Simulation summary

formula	symmetry	case	functional	remark	result	observed
orthorhombic LiBH4	-	-	PBEsol	-	volume per atom 8.4 A^3/atom	-
CsTi3Bi5	No. 191	-	rVV10	-	unit-cell edge length a 5.866 Å; c lattice constant 9.421 Å	-
Na3As-type Na3Sb	-	-	HSE06	-	unit-cell edge length a 5.348 Å; c lattice constant 9.459 Å	a = 5.355, c = 9.496 Å (Na3As type)
MnP-type IrSi	-	-	HSEsol	-	unit-cell edge length a 5.536 Å; lattice constant b 3.119 Å; c lattice constant 6.331 Å	a = 5.546 Å (powder, on the paper's own axes)
rocksalt CrN	No. 225	-	r²SCANh	in its own antiferromagnetic order	net magnetization 0.00 Bohr magnetons per atom	-
chalcopyrite CuGaTe2	I-42d	-	r²SCANh	-	calculated smallest direct gap 1.34 eV	band gap = 1.24 eV (chalcopyrite)
alpha-Cs3Sb2Cl9	No. 150	-	BEEF-vdW	-	volume per atom 36.6 A^3/atom	volume = 33.68 Å³/atom (diffraction)
K2ReH9	No. 189	-	r²SCAN, corrected for spin-orbit coupling	-	calculated smallest direct gap 5.65 eV	-
Bi3(TeO6)(BO3)	No. 173	at the r²SCAN equilibrium geometry	CAM-B3LYP	-	calculated VBM–CBM gap 6.91 eV	-
ZnWO4	No. 13	-	r²SCAN+rVV10	-	G (polycrystalline average) 59.9 GPa; tensile modulus (isotropic) 161 GPa; Poisson's ratio of a randomly oriented polycrystal 0.341; second-order elastic constant C11 250 GPa; second-order elastic constant C12 122 GPa; second-order elastic constant C13 130 GPa	-
BaLa2In2Se7	Pbam	-	revTPSS	-	volume per atom 27.6 A^3/atom	-
cubic perovskite CsCaCl3	No. 221	-	LAK	-	E_form -2.71 eV atom⁻¹	-
Cs2ZnSn3Se8	P212121	-	PBEsol	-	unit-cell edge length a 7.772 Å; lattice constant b 12.517 Å; c lattice constant 18.439 Å	a = 7.815, b = 12.653, c = 18.375 Å (293 K, diffraction, on the paper's own axes)
CdCl2	No. 166	r2SCAN+rVV10 optimized structure	r²SCANh	-	calculated smallest direct gap 5.12 eV	band gap = 6.4 eV (single crystal, near-normal-incidence reflectance)
tetragonal CdP2	-	-	revPBE	-	unit-cell edge length a 5.409 Å; c lattice constant 20.122 Å	a = 5.29, c = 19.74 Å (tetragonal, ZnP2 type)
A15 Mo3Si	No. 223	-	SCAN	-	second-order elastic constant C33 492 GPa; second-order elastic constant C44 114 GPa; second-order elastic constant C66 114 GPa	C44 = 130 GPa (single crystal, nanoindentation)
Na2Be4(B2O5)(BO3)2	P1	-	optB86b-vdW	-	unit-cell edge length a 8.891 Å; lattice constant b 12.733 Å; c lattice constant 15.314 Å; α 89.98 °; angle β between lattice vectors a and c 89.99 °; interaxial angle gamma 69.46 °	-
Ni3TeO6	No. 146	DFT+U geometry obtained with the r2SCAN functional	r²SCAN+U with independent particles and HSE06's gap, where absorption reaches 1 per μm	by direct transitions alone, 0.69 eV above the indirect gap	calculated opt. band gap 4.06 eV	optical gap = 2.6 eV (roughly, the onset of strong interband transitions, at 4.2 and 300 K, from optical transmittance, on a single crystal)
half-Heusler ZrNiSn	-	at the r²SCAN equilibrium geometry	RPA	from hcp Zr and white Sn	E_form -0.78 eV atom⁻¹	-
hauerite (MnS2)	Pa-3	-	PBE+D3	-	Mn spin moment 1.02 μB	ordered moment = 5 μB (pyrite, for Mn)
1T-TiSe2	P-3m1	-	SCAN, Reuss's bound, as under hydrostatic pressure	-	bulk modulus 22 GPa	-
α-As2Te3	No. 12	-	HSEsol	-	bulk modulus 28 GPa	bulk modulus = 24 GPa (powder, high-pressure X-ray diffraction)
rocksalt CaS	No. 225	-	HSEsol	-	E_form -2.37 eV atom⁻¹	formation enthalpy = -476 kJ/mol (298 K)
Heusler Ni2NbAl	-	-	LAK	-	volume per atom 13.6 A^3/atom	-
vacancy-ordered double perovskite Cs2SnBr6	Fm-3m	-	r2SCAN	-	unit-cell edge length a 10.981 Å	a = 10.79 Å (J1_1 (K2PtCl6 type), diffraction)
hcp Y	P63/mmc	-	r²SCAN+D3	-	volume per atom 33.1 A^3/atom	volume = 33.01 Å³/atom (diffraction)
rock-salt RbF	Fm-3m	-	RPBE	-	longitudinal sound velocity 3.17 km/s; transverse sound velocity v_t 1.81 km/s; Debye temperature θ_D 202 K	longitudinal speed of sound = 3.42 km/s (rock salt, polycrystal), transverse speed of sound = 1.828 km/s (rock salt, 295 K, Hill average of single-crystal constants, ultrasonic pulse), Debye temperature = 215.1 K (rock salt, single crystal, 295 K, from elastic constants, Hill average of room-temperature elastic constants, ultrasonic pulse)
B2 ScIr	-	-	optB88-vdW	-	unit-cell edge length a 3.222 Å	a = 3.205 Å (CsCl type)
NaSb	P21/c	-	r²SCAN-L	-	unit-cell edge length a 6.726 Å; lattice constant b 6.283 Å; c lattice constant 12.327 Å; angle β between lattice vectors a and c 117.10 °	a = 6.8, b = 6.34, c = 12.48 Å (experimental cell quoted from Crystal Structures 1, on the paper's own axes)
CsGeB3O7	No. 33	at the r²SCAN equilibrium geometry	CAM-B3LYP	-	calculated smallest direct gap 9.90 eV	band gap = 5.76 eV
Na3WO4Cl	P4/nmm	-	r2SCAN	-	volume per atom 16.3 A^3/atom	volume = 16.83 Å³/atom (293 K, diffraction)
MnP-type RhGe	-	-	PBEsol	-	lattice constant b 3.252 Å; c lattice constant 6.443 Å	a = 5.704, b = 3.215, c = 6.504 Å (orthorhombic MnP-type, Pnma setting, single crystal X-ray diffraction, on the paper's own axes)